{"compound": "TmVO4", "space_group": "I41/amd", "system": "temperature: 300", "method": "r2SCAN+U", "largest principal value of the r2SCAN+U BTE lattice thermal conductivity tensor at 300 K [W/m-K]": 8.38, "r2SCAN+U BTE mean phonon thermal conductivity at 300 K neglecting phonon-isotope scattering [W/m-K]": 7.43, "four-phonon contribution to the total scattering rate of heat-carrying phonons at 300 K (BTE, r2SCAN+U) [%]": 6.5, "MFP above which phonons contribute half of κL at 300 K from the Boltzmann transport equation with r²SCAN+U [nm]": 30.0, "BTE-calculated LTC along the a axis at 300 K using r2SCAN+U [W/m-K]": 6.95, "b-axis κL at 300 K from the phonon BTE with r2SCAN+U [W/m-K]": 6.95}
{"compound": "Fe3Ga2(PO4)4", "space_group": "P-1", "system": "temperature: 300", "method": "r2SCAN+U", "remark": "without scattering by spins", "largest principal value of the r2SCAN+U BTE lattice thermal conductivity tensor at 300 K [W/m-K]": 3.22, "r2SCAN+U BTE mean phonon thermal conductivity at 300 K neglecting phonon-isotope scattering [W/m-K]": 2.56, "BTE-calculated LTC along the a axis at 300 K using r2SCAN+U [W/m-K]": 2.19, "b-axis κL at 300 K from the phonon BTE with r2SCAN+U [W/m-K]": 2.83, "r²SCAN+U Boltzmann transport lattice thermal conductivity κ_lat along [001] at 300 K [W/m-K]": 2.35}
{"compound": "KTi(HPO4)(PO4)", "space_group": "Pc", "system": "temperature: 300", "method": "r2SCAN+U", "largest principal value of the r2SCAN+U BTE lattice thermal conductivity tensor at 300 K [W/m-K]": 1.61, "r2SCAN+U BTE mean phonon thermal conductivity at 300 K neglecting phonon-isotope scattering [W/m-K]": 1.09, "four-phonon contribution to the total scattering rate of heat-carrying phonons at 300 K (BTE, r2SCAN+U) [%]": 27.0, "MFP above which phonons contribute half of κL at 300 K from the Boltzmann transport equation with r²SCAN+U [nm]": 1.1, "BTE-calculated LTC along the a axis at 300 K using r2SCAN+U [W/m-K]": 1.46, "b-axis κL at 300 K from the phonon BTE with r2SCAN+U [W/m-K]": 0.70}
{"compound": "Rb2NaCuF6", "space_group": "Fm-3m", "system": "temperature: 300", "method": "r2SCAN+U", "remark": "without scattering by spins", "largest principal value of the r2SCAN+U BTE lattice thermal conductivity tensor at 300 K [W/m-K]": 2.59, "r2SCAN+U BTE mean phonon thermal conductivity at 300 K neglecting phonon-isotope scattering [W/m-K]": 2.60, "BTE-calculated LTC along the a axis at 300 K using r2SCAN+U [W/m-K]": 2.59, "b-axis κL at 300 K from the phonon BTE with r2SCAN+U [W/m-K]": 2.59, "r²SCAN+U Boltzmann transport lattice thermal conductivity κ_lat along [001] at 300 K [W/m-K]": 2.59}
{"compound": "monoclinic nickel vanadium oxide NiVO4", "space_group": "C2/c", "system": "temperature: 300", "method": "r2SCAN+U", "remark": "without scattering by spins", "largest principal value of the r2SCAN+U BTE lattice thermal conductivity tensor at 300 K [W/m-K]": 14.37, "r2SCAN+U BTE mean phonon thermal conductivity at 300 K neglecting phonon-isotope scattering [W/m-K]": 10.84, "BTE-calculated LTC along the a axis at 300 K using r2SCAN+U [W/m-K]": 13.48, "b-axis κL at 300 K from the phonon BTE with r2SCAN+U [W/m-K]": 10.19, "r²SCAN+U Boltzmann transport lattice thermal conductivity κ_lat along [001] at 300 K [W/m-K]": 8.38}
{"compound": "orthorhombic lanthanum molybdenum oxide LaMoO3", "space_group": "Pnma", "system": "temperature: 300", "method": "r2SCAN+U", "remark": "without scattering by spins", "largest principal value of the r2SCAN+U BTE lattice thermal conductivity tensor at 300 K [W/m-K]": 5.41, "r2SCAN+U BTE mean phonon thermal conductivity at 300 K neglecting phonon-isotope scattering [W/m-K]": 5.26, "BTE-calculated LTC along the a axis at 300 K using r2SCAN+U [W/m-K]": 5.25, "b-axis κL at 300 K from the phonon BTE with r2SCAN+U [W/m-K]": 4.98, "r²SCAN+U Boltzmann transport lattice thermal conductivity κ_lat along [001] at 300 K [W/m-K]": 5.41}
{"compound": "chalcopyrite BeGeN2", "system": "temperature: 300", "method": "r2SCAN+U", "largest principal value of the r2SCAN+U BTE lattice thermal conductivity tensor at 300 K [W/m-K]": 88.21, "r2SCAN+U BTE mean phonon thermal conductivity at 300 K neglecting phonon-isotope scattering [W/m-K]": 95.30, "four-phonon contribution to the total scattering rate of heat-carrying phonons at 300 K (BTE, r2SCAN+U) [%]": 1.0, "MFP above which phonons contribute half of κL at 300 K from the Boltzmann transport equation with r²SCAN+U [nm]": 257.1, "BTE-calculated LTC along the a axis at 300 K using r2SCAN+U [W/m-K]": 74.20, "b-axis κL at 300 K from the phonon BTE with r2SCAN+U [W/m-K]": 74.20}
{"compound": "pseudobrookite TiSc2O5", "system": "temperature: 300", "method": "r2SCAN+U+rVV10", "largest principal value of the r2SCAN+U BTE lattice thermal conductivity tensor at 300 K [W/m-K]": 12.08, "r2SCAN+U BTE mean phonon thermal conductivity at 300 K neglecting phonon-isotope scattering [W/m-K]": 10.80, "four-phonon contribution to the total scattering rate of heat-carrying phonons at 300 K (BTE, r2SCAN+U) [%]": 7.1, "MFP above which phonons contribute half of κL at 300 K from the Boltzmann transport equation with r²SCAN+U [nm]": 55.9, "BTE-calculated LTC along the a axis at 300 K using r2SCAN+U [W/m-K]": 11.05, "b-axis κL at 300 K from the phonon BTE with r2SCAN+U [W/m-K]": 9.21}
{"compound": "monoclinic VAlTe2O8", "space_group": "P21/c", "method": "r2SCAN+U+rVV10", "largest principal value of the r2SCAN+U BTE lattice thermal conductivity tensor at 300 K [W/m-K]": 3.83}
{"compound": "Cu3SiO5", "space_group": "C2/m", "system": "temperature: 300", "method": "r2SCAN+U", "remark": "without scattering by spins", "largest principal value of the r2SCAN+U BTE lattice thermal conductivity tensor at 300 K [W/m-K]": 6.99, "r2SCAN+U BTE mean phonon thermal conductivity at 300 K neglecting phonon-isotope scattering [W/m-K]": 4.36, "BTE-calculated LTC along the a axis at 300 K using r2SCAN+U [W/m-K]": 4.35, "b-axis κL at 300 K from the phonon BTE with r2SCAN+U [W/m-K]": 3.44, "r²SCAN+U Boltzmann transport lattice thermal conductivity κ_lat along [001] at 300 K [W/m-K]": 6.74}
{"compound": "tetragonal copper magnesium manganese oxide CuMg30MnO32", "space_group": "P4/mmm", "system": "temperature: 300", "method": "r2SCAN+U", "remark": "without scattering by spins", "largest principal value of the r2SCAN+U BTE lattice thermal conductivity tensor at 300 K [W/m-K]": 21.38, "r2SCAN+U BTE mean phonon thermal conductivity at 300 K neglecting phonon-isotope scattering [W/m-K]": 21.74, "BTE-calculated LTC along the a axis at 300 K using r2SCAN+U [W/m-K]": 21.38, "b-axis κL at 300 K from the phonon BTE with r2SCAN+U [W/m-K]": 21.38, "r²SCAN+U Boltzmann transport lattice thermal conductivity κ_lat along [001] at 300 K [W/m-K]": 20.49}
{"compound": "Fe5(PO4)4", "space_group": "P-1", "system": "temperature: 300", "method": "r2SCAN+U", "remark": "without scattering by spins", "largest principal value of the r2SCAN+U BTE lattice thermal conductivity tensor at 300 K [W/m-K]": 4.87, "r2SCAN+U BTE mean phonon thermal conductivity at 300 K neglecting phonon-isotope scattering [W/m-K]": 3.53, "BTE-calculated LTC along the a axis at 300 K using r2SCAN+U [W/m-K]": 2.72, "b-axis κL at 300 K from the phonon BTE with r2SCAN+U [W/m-K]": 3.41, "r²SCAN+U Boltzmann transport lattice thermal conductivity κ_lat along [001] at 300 K [W/m-K]": 4.54}
{"compound": "Mg3WO6", "space_group": "R-3", "system": "temperature: 300, grain: 20", "method": "r2SCAN+U", "largest principal value of the r2SCAN+U BTE lattice thermal conductivity tensor at 300 K [W/m-K]": 3.81, "r2SCAN+U BTE mean phonon thermal conductivity at 300 K neglecting phonon-isotope scattering [W/m-K]": 3.68, "four-phonon contribution to the total scattering rate of heat-carrying phonons at 300 K (BTE, r2SCAN+U) [%]": 8.2, "MFP above which phonons contribute half of κL at 300 K from the Boltzmann transport equation with r²SCAN+U [nm]": 29.2, "BTE-calculated LTC along the a axis at 300 K using r2SCAN+U [W/m-K]": 3.81, "b-axis κL at 300 K from the phonon BTE with r2SCAN+U [W/m-K]": 3.81}
{"compound": "tetragonal magnesium vanadium oxide Mg2VO3", "space_group": "I4/mmm", "system": "temperature: 300", "method": "r2SCAN+U", "remark": "without scattering by spins", "largest principal value of the r2SCAN+U BTE lattice thermal conductivity tensor at 300 K [W/m-K]": 40.54, "r2SCAN+U BTE mean phonon thermal conductivity at 300 K neglecting phonon-isotope scattering [W/m-K]": 36.27, "BTE-calculated LTC along the a axis at 300 K using r2SCAN+U [W/m-K]": 40.54, "b-axis κL at 300 K from the phonon BTE with r2SCAN+U [W/m-K]": 40.54, "r²SCAN+U Boltzmann transport lattice thermal conductivity κ_lat along [001] at 300 K [W/m-K]": 23.11}
{"compound": "monoclinic lithium manganese oxide Li4Mn3O8", "space_group": "C2/m", "system": "temperature: 300", "method": "r2SCAN+U", "remark": "without scattering by spins", "largest principal value of the r2SCAN+U BTE lattice thermal conductivity tensor at 300 K [W/m-K]": 7.17, "r2SCAN+U BTE mean phonon thermal conductivity at 300 K neglecting phonon-isotope scattering [W/m-K]": 5.73, "BTE-calculated LTC along the a axis at 300 K using r2SCAN+U [W/m-K]": 7.15, "b-axis κL at 300 K from the phonon BTE with r2SCAN+U [W/m-K]": 7.09, "r²SCAN+U Boltzmann transport lattice thermal conductivity κ_lat along [001] at 300 K [W/m-K]": 4.07}
{"compound": "trigonal NiAsO3", "space_group": "P-31m", "system": "temperature: 300", "method": "r2SCAN+U", "remark": "without scattering by spins", "largest principal value of the r2SCAN+U BTE lattice thermal conductivity tensor at 300 K [W/m-K]": 21.26, "r2SCAN+U BTE mean phonon thermal conductivity at 300 K neglecting phonon-isotope scattering [W/m-K]": 19.26, "BTE-calculated LTC along the a axis at 300 K using r2SCAN+U [W/m-K]": 21.26, "b-axis κL at 300 K from the phonon BTE with r2SCAN+U [W/m-K]": 21.26, "r²SCAN+U Boltzmann transport lattice thermal conductivity κ_lat along [001] at 300 K [W/m-K]": 14.76}
{"compound": "trigonal Na2SO3", "space_group": "P-3", "method": "r2SCAN+U+rVV10", "largest principal value of the r2SCAN+U BTE lattice thermal conductivity tensor at 300 K [W/m-K]": 1.47}
{"compound": "monoclinic NiCu2SiO5", "space_group": "C2/m", "system": "temperature: 300, grain: 1", "method": "r2SCAN+U", "remark": "without scattering by spins", "largest principal value of the r2SCAN+U BTE lattice thermal conductivity tensor at 300 K [W/m-K]": 10.75, "r2SCAN+U BTE mean phonon thermal conductivity at 300 K neglecting phonon-isotope scattering [W/m-K]": 6.96, "BTE-calculated LTC along the a axis at 300 K using r2SCAN+U [W/m-K]": 7.15, "b-axis κL at 300 K from the phonon BTE with r2SCAN+U [W/m-K]": 5.71, "r²SCAN+U Boltzmann transport lattice thermal conductivity κ_lat along [001] at 300 K [W/m-K]": 10.45}
{"compound": "orthorhombic gallium vanadium oxide GaVO4", "space_group": "Cmcm", "system": "temperature: 300", "method": "r2SCAN+U", "largest principal value of the r2SCAN+U BTE lattice thermal conductivity tensor at 300 K [W/m-K]": 15.44, "r2SCAN+U BTE mean phonon thermal conductivity at 300 K neglecting phonon-isotope scattering [W/m-K]": 12.86, "four-phonon contribution to the total scattering rate of heat-carrying phonons at 300 K (BTE, r2SCAN+U) [%]": 3.5, "MFP above which phonons contribute half of κL at 300 K from the Boltzmann transport equation with r²SCAN+U [nm]": 56.0, "BTE-calculated LTC along the a axis at 300 K using r2SCAN+U [W/m-K]": 15.44, "b-axis κL at 300 K from the phonon BTE with r2SCAN+U [W/m-K]": 11.98}
{"compound": "cubic indium vanadium oxide In3VO6", "space_group": "Ia-3", "system": "temperature: 300, grain: 20", "method": "r2SCAN+U", "remark": "without scattering by spins", "largest principal value of the r2SCAN+U BTE lattice thermal conductivity tensor at 300 K [W/m-K]": 2.07, "r2SCAN+U BTE mean phonon thermal conductivity at 300 K neglecting phonon-isotope scattering [W/m-K]": 2.09, "BTE-calculated LTC along the a axis at 300 K using r2SCAN+U [W/m-K]": 2.07, "b-axis κL at 300 K from the phonon BTE with r2SCAN+U [W/m-K]": 2.07, "r²SCAN+U Boltzmann transport lattice thermal conductivity κ_lat along [001] at 300 K [W/m-K]": 2.07}
{"compound": "rhombohedral manganese zirconium oxide MnZrO3", "space_group": "R-3", "system": "temperature: 300", "method": "r2SCAN+U", "remark": "without scattering by spins", "largest principal value of the r2SCAN+U BTE lattice thermal conductivity tensor at 300 K [W/m-K]": 6.83, "r2SCAN+U BTE mean phonon thermal conductivity at 300 K neglecting phonon-isotope scattering [W/m-K]": 6.53, "BTE-calculated LTC along the a axis at 300 K using r2SCAN+U [W/m-K]": 6.83, "b-axis κL at 300 K from the phonon BTE with r2SCAN+U [W/m-K]": 6.83, "r²SCAN+U Boltzmann transport lattice thermal conductivity κ_lat along [001] at 300 K [W/m-K]": 5.83}
{"compound": "monoclinic dysprosium magnesium rhenium oxide Dy2MgReO6", "space_group": "P21/c", "system": "temperature: 300", "method": "r2SCAN+U", "remark": "without scattering by spins", "largest principal value of the r2SCAN+U BTE lattice thermal conductivity tensor at 300 K [W/m-K]": 4.99, "r2SCAN+U BTE mean phonon thermal conductivity at 300 K neglecting phonon-isotope scattering [W/m-K]": 4.73, "BTE-calculated LTC along the a axis at 300 K using r2SCAN+U [W/m-K]": 4.77, "b-axis κL at 300 K from the phonon BTE with r2SCAN+U [W/m-K]": 4.99, "r²SCAN+U Boltzmann transport lattice thermal conductivity κ_lat along [001] at 300 K [W/m-K]": 4.55}
{"compound": "triclinic rubidium copper vanadium oxide RbCu5V3O13", "space_group": "P-1", "system": "temperature: 300", "method": "r2SCAN+U", "remark": "without scattering by spins", "largest principal value of the r2SCAN+U BTE lattice thermal conductivity tensor at 300 K [W/m-K]": 2.14, "r2SCAN+U BTE mean phonon thermal conductivity at 300 K neglecting phonon-isotope scattering [W/m-K]": 1.79, "BTE-calculated LTC along the a axis at 300 K using r2SCAN+U [W/m-K]": 2.13, "b-axis κL at 300 K from the phonon BTE with r2SCAN+U [W/m-K]": 1.96, "r²SCAN+U Boltzmann transport lattice thermal conductivity κ_lat along [001] at 300 K [W/m-K]": 1.27}
{"compound": "galaxite (Al2MnO4)", "system": "temperature: 300", "method": "r2SCAN+U", "remark": "without scattering by spins", "largest principal value of the r2SCAN+U BTE lattice thermal conductivity tensor at 300 K [W/m-K]": 18.79, "r2SCAN+U BTE mean phonon thermal conductivity at 300 K neglecting phonon-isotope scattering [W/m-K]": 18.82, "BTE-calculated LTC along the a axis at 300 K using r2SCAN+U [W/m-K]": 18.79, "b-axis κL at 300 K from the phonon BTE with r2SCAN+U [W/m-K]": 18.79, "r²SCAN+U Boltzmann transport lattice thermal conductivity κ_lat along [001] at 300 K [W/m-K]": 18.79}
{"compound": "orthorhombic scandium vanadium oxide ScVO3", "space_group": "Ibca", "system": "temperature: 300", "method": "r2SCAN+U", "remark": "without scattering by spins", "largest principal value of the r2SCAN+U BTE lattice thermal conductivity tensor at 300 K [W/m-K]": 16.74, "r2SCAN+U BTE mean phonon thermal conductivity at 300 K neglecting phonon-isotope scattering [W/m-K]": 16.17, "BTE-calculated LTC along the a axis at 300 K using r2SCAN+U [W/m-K]": 16.74, "b-axis κL at 300 K from the phonon BTE with r2SCAN+U [W/m-K]": 16.73, "r²SCAN+U Boltzmann transport lattice thermal conductivity κ_lat along [001] at 300 K [W/m-K]": 15.03}
{"compound": "rhombohedral ZrSiO3", "space_group": "R-3", "method": "r2SCAN+U+rVV10", "largest principal value of the r2SCAN+U BTE lattice thermal conductivity tensor at 300 K [W/m-K]": 8.63}
{"compound": "B-site ordered inverse spinel Fe2NiO4", "space_group": "P4122", "system": "temperature: 300", "method": "r2SCAN+U", "remark": "without scattering by spins", "largest principal value of the r2SCAN+U BTE lattice thermal conductivity tensor at 300 K [W/m-K]": 27.29, "r2SCAN+U BTE mean phonon thermal conductivity at 300 K neglecting phonon-isotope scattering [W/m-K]": 27.09, "BTE-calculated LTC along the a axis at 300 K using r2SCAN+U [W/m-K]": 26.64, "b-axis κL at 300 K from the phonon BTE with r2SCAN+U [W/m-K]": 26.64, "r²SCAN+U Boltzmann transport lattice thermal conductivity κ_lat along [001] at 300 K [W/m-K]": 27.29, "measured": "Fe2NiO4 (Fd-3m): thermal conductivity 12.3 W/(m K) (polycrystal, 93.3% dense, 300 K, laser flash diffusivity); Fe2NiO4 (inverse spinel, Fd-3m): thermal conductivity 3.8 W/(m K) (298 K, approximate value)"}
{"compound": "monoclinic dysprosium nickel platinum oxide Dy2NiPtO6", "space_group": "P21/c", "system": "temperature: 300", "method": "r2SCAN+U", "remark": "without scattering by spins", "largest principal value of the r2SCAN+U BTE lattice thermal conductivity tensor at 300 K [W/m-K]": 5.46, "r2SCAN+U BTE mean phonon thermal conductivity at 300 K neglecting phonon-isotope scattering [W/m-K]": 4.52, "BTE-calculated LTC along the a axis at 300 K using r2SCAN+U [W/m-K]": 4.08, "b-axis κL at 300 K from the phonon BTE with r2SCAN+U [W/m-K]": 5.46, "r²SCAN+U Boltzmann transport lattice thermal conductivity κ_lat along [001] at 300 K [W/m-K]": 3.69}
{"compound": "rhombohedral FeNi2SbO6", "space_group": "R3", "system": "temperature: 300", "method": "r2SCAN+U", "remark": "without scattering by spins", "largest principal value of the r2SCAN+U BTE lattice thermal conductivity tensor at 300 K [W/m-K]": 13.34, "r2SCAN+U BTE mean phonon thermal conductivity at 300 K neglecting phonon-isotope scattering [W/m-K]": 12.79, "BTE-calculated LTC along the a axis at 300 K using r2SCAN+U [W/m-K]": 12.33, "b-axis κL at 300 K from the phonon BTE with r2SCAN+U [W/m-K]": 12.33, "r²SCAN+U Boltzmann transport lattice thermal conductivity κ_lat along [001] at 300 K [W/m-K]": 13.34}
{"compound": "Rb2VO3", "space_group": "Cmce", "system": "temperature: 300", "method": "r2SCAN+U", "remark": "without scattering by spins", "largest principal value of the r2SCAN+U BTE lattice thermal conductivity tensor at 300 K [W/m-K]": 1.88, "r2SCAN+U BTE mean phonon thermal conductivity at 300 K neglecting phonon-isotope scattering [W/m-K]": 1.35, "BTE-calculated LTC along the a axis at 300 K using r2SCAN+U [W/m-K]": 1.88, "b-axis κL at 300 K from the phonon BTE with r2SCAN+U [W/m-K]": 1.01, "r²SCAN+U Boltzmann transport lattice thermal conductivity κ_lat along [001] at 300 K [W/m-K]": 1.14}
{"compound": "tetragonal TiGe2O6", "space_group": "P42/mnm", "system": "temperature: 300", "method": "r2SCAN+U", "largest principal value of the r2SCAN+U BTE lattice thermal conductivity tensor at 300 K [W/m-K]": 22.96, "r2SCAN+U BTE mean phonon thermal conductivity at 300 K neglecting phonon-isotope scattering [W/m-K]": 20.18, "four-phonon contribution to the total scattering rate of heat-carrying phonons at 300 K (BTE, r2SCAN+U) [%]": 3.5, "MFP above which phonons contribute half of κL at 300 K from the Boltzmann transport equation with r²SCAN+U [nm]": 56.3, "BTE-calculated LTC along the a axis at 300 K using r2SCAN+U [W/m-K]": 17.85, "b-axis κL at 300 K from the phonon BTE with r2SCAN+U [W/m-K]": 17.85}
{"compound": "orthorhombic sodium iron tin oxide NaFeSnO4", "space_group": "Pnma", "system": "temperature: 300", "method": "r2SCAN+U", "remark": "without scattering by spins", "largest principal value of the r2SCAN+U BTE lattice thermal conductivity tensor at 300 K [W/m-K]": 11.47, "r2SCAN+U BTE mean phonon thermal conductivity at 300 K neglecting phonon-isotope scattering [W/m-K]": 6.69, "BTE-calculated LTC along the a axis at 300 K using r2SCAN+U [W/m-K]": 3.57, "b-axis κL at 300 K from the phonon BTE with r2SCAN+U [W/m-K]": 11.47, "r²SCAN+U Boltzmann transport lattice thermal conductivity κ_lat along [001] at 300 K [W/m-K]": 4.88}